formula  space group  functional  remark  B_0 [GPa]  experiment
TiPdSi2  Pmn21  PET-OMAD-S (machine-learned potential)  -  157  -
Ag3ClF2  #139  PBE  doubtful: the cell is unstable against strain in DFT  49  -
FePd3  #47  MEAM (force field)  -  172  FePd3 (atomically ordered cubic (Cu3Au type), Pm-3m): bulk modulus 183 GPa (high-pressure powder neutron diffraction)
ScIn4AlN6  #6  PET-OMat-S+D3(BJ) (machine-learned potential)  -  178  -
Sc4Al3Ru  #229  PET-OMat-S (machine-learned potential)  -  93  -
NbWSe2Te2  P-6m2  r2SCAN+rVV10  -  40  -
W4Ag  #139  PBEsol  -  252  -
CoVP2  #194  PBE  -  184  -